Within PET-OMat-S (machine-learned potential), D022 TaAl3 in I4/mmm is found to have a C44 of 93.51 GPa, a Poisson's ratio (Hill) of 0.225, a polycrystalline longitudinal sound velocity of 6.032 km/s, an isotropic aggregate V_S of 3.592 km/s and a Debye temperature from elastic constants of 469.9 K.

Within PBEsol, antiperovskite Ca3NSb is found to have a C44 of 52.64 GPa, a Poisson's ratio (Hill) of 0.167, a polycrystalline longitudinal sound velocity of 5.902 km/s, an isotropic aggregate V_S of 3.731 km/s and a Debye temperature from elastic constants of 435.1 K.

Within PET-OMat-S (machine-learned potential), Ti3NbN4 in P4/mmm is found to have a C44 of 108.5 GPa, a Poisson's ratio (Hill) of 0.281, a polycrystalline longitudinal sound velocity of 8.730 km/s, an isotropic aggregate V_S of 4.815 km/s and a Debye temperature from elastic constants of 740.9 K.

Within PBEsol, tetragonal CaWO4 is found to have a C44 of 28.00 GPa, a maximum zone-centre phonon frequency ω_max of the modelled cell of 902.9 cm-1, a Poisson's ratio (Hill) of 0.342, a polycrystalline longitudinal sound velocity of 4.394 km/s, an isotropic aggregate V_S of 2.151 km/s and a Debye temperature from elastic constants of 307.1 K. In the lab, it shows a C44 of 35.6 GPa (4.2 K, ultrasound velocities), a Poisson's ratio of 0.293 (tetragonal, 295 K, Hill average of single-crystal elastic constants), a longitudinal speed of sound of 4.616 km/s (tetragonal, 293 K, Hill average of single-crystal elastic constants), a transverse speed of sound of 2.466 km/s (tetragonal, 293 K, Hill average of measured adiabatic single-crystal elastic constants) and a Debye temperature of 349.1 K (tetragonal, 293 K, from elastic constants, Hill average of single-crystal elastic constants).

MgZnSe2 in P3m1 was studied in SevenNet-l3i5 (machine-learned potential), where its C44 equals 14.46 GPa, its Poisson's ratio (Hill) equals 0.342, its polycrystalline longitudinal sound velocity equals 4.194 km/s, its isotropic aggregate V_S equals 2.055 km/s and its Debye temperature from elastic constants equals 233.6 K.

Within PBE, LuH2 in Fm-3m (at the lattice parameters of LaH2) is found to have a C44 of 18.81 GPa, a Poisson's ratio (Hill) of 0.022, a polycrystalline longitudinal sound velocity of 2.629 km/s, an isotropic aggregate V_S of 1.838 km/s and a Debye temperature from elastic constants of 240.5 K.

CoCuAl3 in P3m1 was studied in EAM (force field), where its C44 equals 21.26 GPa, its Poisson's ratio (Hill) equals 0.416, its polycrystalline longitudinal sound velocity equals 5.080 km/s, its isotropic aggregate V_S equals 1.923 km/s and its Debye temperature from elastic constants equals 259.2 K.

B2 YMg in Pm-3m was studied in PBEsol, where its C44 equals 40.18 GPa, its direction-averaged Drude plasma frequency equals 3.777 eV, its directionally averaged resistivity–mean free path product equals 11.22 10⁻¹⁶ Ω m² and its Poisson's ratio (Hill) equals 0.287. In experiments on YMg (Pm-3m), the C44 is 39 GPa.

Within PBEsol, CdAu3 in Pm-3m is found to have a C44 of 33.78 GPa, a Poisson's ratio (Hill) of 0.424, a polycrystalline longitudinal sound velocity of 3.277 km/s, an isotropic aggregate V_S of 1.192 km/s and a Debye temperature from elastic constants of 155.2 K.

Cu3Au-type NbIr3 was studied in r2SCAN, where its C44 equals 264.2 GPa, its direction-averaged Drude plasma frequency equals 5.522 eV, its directionally averaged resistivity–mean free path product equals 12.79 10⁻¹⁶ Ω m², its Poisson's ratio (Hill) equals 0.234, its polycrystalline longitudinal sound velocity equals 5.801 km/s and its isotropic aggregate V_S equals 3.421 km/s.

Within PET-OMat-S (machine-learned potential), HfNb2CN2 in P-3m1 is found to have a C44 of 152.3 GPa, a Poisson's ratio (Hill) of 0.272, a polycrystalline longitudinal sound velocity of 6.402 km/s, an isotropic aggregate V_S of 3.581 km/s and a Debye temperature from elastic constants of 526.0 K.

Within PBEsol, TiMo in Pm-3m is found to have a C44 of 5.61 GPa, a Poisson's ratio (Hill) of 0.464, a polycrystalline longitudinal sound velocity of 5.108 km/s, an isotropic aggregate V_S of 1.332 km/s and a Debye temperature from elastic constants of 182.4 K.

ZrTiO4 in I4_1/amd was studied in PET-OMAD-S (machine-learned potential), where its C44 equals 32.57 GPa, its Poisson's ratio (Hill) equals 0.371, its polycrystalline longitudinal sound velocity equals 7.610 km/s, its isotropic aggregate V_S equals 3.449 km/s and its Debye temperature from elastic constants equals 503.3 K.

wurtzite InP in P6_3mc was studied in PET-OMAD-S (machine-learned potential), where its C44 equals 26.57 GPa, its Poisson's ratio (Hill) equals 0.295, its empirically estimated Vickers hardness equals 4.548 GPa, its polycrystalline longitudinal sound velocity equals 4.663 km/s, its isotropic aggregate V_S equals 2.515 km/s and its Debye temperature from elastic constants equals 284.3 K. Experimentally, InP (F-43m) has a Poisson's ratio of 0.36, a Knoop hardness of 4.51 GPa and a Debye temperature of 420 K. Experimentally, InP (zincblende, F-43m) has a longitudinal speed of sound of 5.13 km/s (300 K) and a transverse speed of sound of 3.1 km/s (300 K).

Within PBEsol, Ti2NbCN2 in P3m1 is found to have a C44 of 221.3 GPa, a direction-averaged Drude plasma frequency of 6.353 eV, an unscreened plasma energy in the basal plane of 6.374 eV, a c-axis Drude plasma frequency of 6.312 eV, a directionally averaged resistivity–mean free path product of 8.112 10⁻¹⁶ Ω m² and an ab-plane ρ × λ of 8.001 10⁻¹⁶ Ω m².

HfTaC2 in P4/nmm was studied in MACE-MPA-0 (machine-learned potential), where its C44 equals 208.8 GPa, its Poisson's ratio (Hill) equals 0.219, its polycrystalline longitudinal sound velocity equals 6.867 km/s, its isotropic aggregate V_S equals 4.120 km/s and its Debye temperature from elastic constants equals 596.4 K.

YScIn2N4 in I-4m2 was studied in PET-OMat-S (machine-learned potential), where its C44 equals 109.8 GPa, its Poisson's ratio (Hill) equals 0.258, its polycrystalline longitudinal sound velocity equals 6.550 km/s, its isotropic aggregate V_S equals 3.741 km/s and its Debye temperature from elastic constants equals 524.0 K.

NbAlC2 in P3m1 was studied in PET-OMat-S (machine-learned potential), where its C44 equals 105.1 GPa, its Poisson's ratio (Hill) equals 0.303, its polycrystalline longitudinal sound velocity equals 8.095 km/s, its isotropic aggregate V_S equals 4.301 km/s and its Debye temperature from elastic constants equals 616.5 K.

Within PBEsol, blue gold (AuIn2) is found to have a C44 of 25.33 GPa, a Poisson's ratio (Hill) of 0.358, a polycrystalline longitudinal sound velocity of 3.154 km/s, an isotropic aggregate V_S of 1.484 km/s and a Debye temperature from elastic constants of 174.5 K. In experiments on it, the Debye temperature is 187 K (CaF2 type, calorimetric, from 1.4-4.2 K heat capacity, low-temperature calorimetry).

Within PBEsol, δ′-LiAl3 is found to have a C44 of 42.18 GPa, a Poisson's ratio (Hill) of 0.234, a polycrystalline longitudinal sound velocity of 7.414 km/s, an isotropic aggregate V_S of 4.369 km/s and a Debye temperature from elastic constants of 571.6 K.

Within PET-OMAD-S (machine-learned potential), chalcopyrite CuAlTe2 is found to have a C44 of 29.89 GPa, a Poisson's ratio (Hill) of 0.333, a polycrystalline longitudinal sound velocity of 3.987 km/s, an isotropic aggregate V_S of 1.997 km/s and a Debye temperature from elastic constants of 222.4 K. Experiment gives CuAlTe2 (I-42d) a Debye temperature of 303 K (chalcopyrite).

HfWCN in P3m1 was studied in PET-OMAD-S (machine-learned potential), where its C44 equals 137.2 GPa, its Poisson's ratio (Hill) equals 0.249, its polycrystalline longitudinal sound velocity equals 5.945 km/s, its isotropic aggregate V_S equals 3.437 km/s and its Debye temperature from elastic constants equals 510.0 K.

TlGaPAs in R3m was studied in PET-OMAD-S (machine-learned potential), where its C44 equals 25.07 GPa, its Poisson's ratio (Hill) equals 0.281, its polycrystalline longitudinal sound velocity equals 3.934 km/s, its isotropic aggregate V_S equals 2.171 km/s and its Debye temperature from elastic constants equals 246.7 K.

NbWMoNi in F-43m was studied in PBEsol, where its C44 equals 98.91 GPa, its direction-averaged Drude plasma frequency equals 4.946 eV, its directionally averaged resistivity–mean free path product equals 7.414 10⁻¹⁶ Ω m² and its Poisson's ratio (Hill) equals 0.405.